formula & symmetry & case & observed & functional & remark & result \\
\hline
YFe2GeSi & No. 107 & (001) plane strained biaxially by -0.75% & - & r2SCAN+SOC & - & electronic DOS in a window of about ±0.2 eV centered on the Fermi energy 0.887 states/eV per atom \\
Cs4AuAgAs2 & C2/m & - & - & r2SCAN & doubtful & one-third of the trace of the high-frequency dielectric tensor 6.272; static refractive index n(0) averaged over directions 2.504 \\
zirconium disulfide & No. 166 & at 2 GPa & ZrS2 (1T trigonal, P-3m1) at ambient pressure: highest zone-centre phonon = 334 cm⁻¹ (300 K, micro-Raman spectroscopy) & rev-vdW-DF2 & without LO-TO splitting & highest optical phonon frequency at Γ 327 cm⁻¹ \\
NbW2 & No. 67 & - & - & LDA & - & electronic DOS in a window of about ±0.2 eV centered on the Fermi energy 0.497 states/eV per atom \\
Sr4HfGe3O12 & No. 2 & cell parameters taken from Ca4HfGe3O12 & - & GW (G0W0 from HSE06) & - & calculated smallest valence-to-conduction band gap at the same k-point 5.843 eV \\
B2PSb & No. 160 & - & - & r2SCAN & - & calculated smallest valence-to-conduction band gap at the same k-point 1.700 eV \\
MnMo3S8 & No. 166 & - & - & rVV10 & - & ΔEf -0.66 eV per atom \\
Co3NiSi4 & No. 146 & - & - & r2SCAN & - & electron-phonon resistivity at 300 K 28.5 μΩ·cm \\
CsKGa2S4 & No. 97 & - & - & PBEsol & - & mh* (harmonic average over directions) 0.699 m_e; shear modulus (VRH average) 15.38 GPa; VRH-averaged elastic modulus E 39.07 GPa; highest Γ-point phonon frequency of the simulation cell 369.2 cm⁻¹; E_mix (ref. KGaS2 and CsGaS2, both I4/mcm) 8.867 meV/atom; isotropic Poisson ratio (VRH) 0.270 \\
GaAlP2 & No. 122 & (001) plane strained biaxially by +1.5% & - & MACE-MPA-0 (machine-learned potential) & - & energy difference ΔE with respect to the unstrained lattice 3.316 meV/atom; mean in-plane stress σ∥ (positive = tensile) 1.686 GPa \\
Zr6Sn2O & Fm-3m & - & - & SG4 & - & electronic DOS in a window of about ±0.2 eV centered on the Fermi energy 1.089 states/eV per atom \\
CaSn2Se3 & No. 164 & - & - & PET-MAD-S 1.6 (machine-learned potential) & - & volume 27.3 A^3/atom \\